compound, space group, observed, method, result
K3OsNb2O9, Cmcm, -, hybrid DFT (HSE06), calculated band gap 1.77 eV
NaCaAs, "F4̄3m, cubic", -, hybrid DFT (HSE06), calculated minimum direct energy gap 2.34 eV; calculated band gap in the presence of spin-orbit coupling 2.24 eV; density 2.75 g/cc; E_compound − E_competing phases 10 meV/atom
Ga₂GeSb, "Cm, monoclinic", -, r²SCAN+rVV10, calculated band gap 0.00 eV
Na₇AgPd₄Te₇Se, "Cm, monoclinic", -, r²SCAN+rVV10, bulk modulus 33 GPa
Mg₃FeInN₄, "P3m1, trigonal", -, DFT (r2SCAN), magnetic moment per atom 0.00 μB/atom
Cs₂NiAs₂, "Cmcm, orthorhombic", -, hybrid DFT (HSE06), calculated band gap 1.57 eV
NiSi₂O₅, "C2/c, monoclinic", -, r²SCAN+U, calculated band gap 3.62 eV
BaRu₂O₆ (101̄1), "P3̄1m, trigonal", -, DFT (r2SCAN), ionisation energy 5.38 eV
CoI2O9, P-3c1, -, r²SCAN+U, heat of formation -0.24 eV/atom
Ti₃Mn₂CuO, "Fd3̄m, cubic", -, DFT (r2SCAN), shear modulus of elasticity 87 GPa; elastic modulus 215 GPa
Sc₂WMn₆, "I4₁/amd, tetragonal", -, DFT (r2SCAN), calculated band gap 0.00 eV
Ti2RuO6, Cmmm, -, DFT (r2SCAN), maximum local moment m_max 1.03 Bohr magnetons; net magnetization 0.00 T; absolute DOS spin polarization at E_F 46 %
ScHfC₂N₅, "P1̄, triclinic", -, r²SCAN+rVV10, calculated band gap 1.96 eV
orthorhombic SiS₂, "Ibam, orthorhombic", volume 24.65 Å³/atom (diffraction), vdW-DF-cx, average volume per atom 24.3 Å^3/atom
MgGa2Te4, I-4, -, r²SCANh, average volume per atom 32.5 Å^3/atom
MoNi₄P, "Pmma, orthorhombic", -, DFT (r2SCAN), density 8.82 g/cc; E_compound − E_competing phases 77 meV/atom; cohesive energy E_c 4.84 eV/atom; DOS(E_F) 0.97 per eV per atom